Computed values

Within r2SCAN, monoclinic ordered PdPtGe0.5Si1.5 (space group Pm, monoclinic) is found to have a density of states within about 0.2 eV of the Fermi level of 0.244 states/eV per atom.

tetragonal WVO4 (space group I-4m2, tetragonal) (pressurized to 5 GPa) was studied in PBEsol, where its density of states within about 0.2 eV of the Fermi level equals 0.321 states/eV per atom.

orthorhombic TaNi3 was studied in PBE, where its density of states within about 0.2 eV of the Fermi level equals 0.609 states/eV per atom.

rhombohedral ordered Sn0.25Ge0.375Si0.375 (space group R3m, rhombohedral) was studied in PBEsol (remark: doubtful), where its density of states within about 0.2 eV of the Fermi level equals 0.052 states/eV per atom.

TiS2 (space group P-3m1) was studied in LDA (remark: doubtful), where its density of states within about 0.2 eV of the Fermi level equals 0.207 states/eV per atom.

alpha-Co (space group P63/mmc, hexagonal) was studied in PBEsol, where its density of states within about 0.2 eV of the Fermi level equals 0.855 states/eV per atom, its spin polarisation near the Fermi level equals -62.26 %, its largest spin moment on one atom equals 1.580 μB, its Drude plasma energy (mean over directions) equals 6.346 eV, its Drude plasma energy (in the basal plane) equals 6.121 eV and its Drude plasma energy (along c) equals 6.772 eV. When it is measured, the ordered moment is 1.72 μB (for Co, 0 K, neutron diffraction) and the plasma energy is 3.97 eV (Drude fit by eye to infrared optical constants).

Within LDA, hexagonal LiAu2CuSe2 (space group P-6m2, hexagonal) (constrained to the LiAg2CuSe2 lattice) (remark: doubtful) is found to have a density of states within about 0.2 eV of the Fermi level of 0.164 states/eV per atom.

tetragonal PbGe (space group I-4m2, tetragonal) was studied in rSCAN, where its density of states within about 0.2 eV of the Fermi level equals 0.504 states/eV per atom and its mean Fermi velocity equals 11.76 10⁵ m/s.

Within PBEsol, rock-salt NbC (space group Fm-3m, cubic) (ε_biax = +0.75% in the (001) plane) is found to have a density of states within about 0.2 eV of the Fermi level of 0.375 states/eV per atom and a mean Fermi velocity of 7.975 10⁵ m/s.

rock-salt TiC (space group Fm-3m) was studied in PBEsol, where its density of states within about 0.2 eV of the Fermi level equals 0.151 states/eV per atom, its mean Fermi velocity equals 5.561 10⁵ m/s, its Young's modulus (Hill average) equals 462.3 GPa, its elastic constant C11 equals 557.2 GPa, its elastic constant C12 equals 121.3 GPa and its elastic constant C44 equals 174.7 GPa. Experiment gives it a Young's modulus of 448 GPa (298 K), a C11 of 514.5 GPa, a C12 of 113 GPa (cubic, single crystal, 298 K) and a C44 of 180.9 GPa (single crystal, 298 K).

cubic Fe3Al (space group Fm-3m, cubic) was studied in WC, where its density of states within about 0.2 eV of the Fermi level equals 0.899 states/eV per atom, its mean Fermi velocity equals 2.347 10⁵ m/s, its spin polarisation near the Fermi level equals -25.97 % and its largest spin moment on one atom equals 2.281 μB. As measured, it has an ordered moment of 2.14 μB (ordered bcc, for Fe, Fe site with eight Fe neighbours).

WTiO4 (space group Cmmm) (-1.5% biaxial strain in the (100) plane) was studied in PBE, where its density of states within about 0.2 eV of the Fermi level equals 0.578 states/eV per atom, its energy relative to the unstrained cell equals 8.785 meV/atom and its mean in-plane stress, positive in tension equals -8.851 GPa.

Within rSCAN, cubic BaRuO3 is found to have a density of states within about 0.2 eV of the Fermi level of 0.247 states/eV per atom, a spin polarisation near the Fermi level of -49.42 % and a largest spin moment on one atom of 1.624 μB.

Within r2SCAN, a two-dimensional crystal of Pd5AlI2 (uniaxial strain of +1.5% in the sheet plane, transverse to the shortest primitive vector) (remark: doubtful) is found to have a density of states within about 0.2 eV of the Fermi level of 0.292 states/eV per atom.

CoFe (space group Pm-3m) was studied in PBEsol, where its density of states within about 0.2 eV of the Fermi level equals 0.753 states/eV per atom, its spin polarisation near the Fermi level equals -64.68 % and its largest spin moment on one atom equals 2.683 μB. As measured, CoFe (Pm-3m) has an ordered moment of 3.05 μB (ordered CsCl type, for Fe, approximate).

orthorhombic CoVSe4 (space group Cmmm, orthorhombic) (constrained to the CoVS4 lattice) was studied in PW91, where its density of states within about 0.2 eV of the Fermi level equals 0.632 states/eV per atom.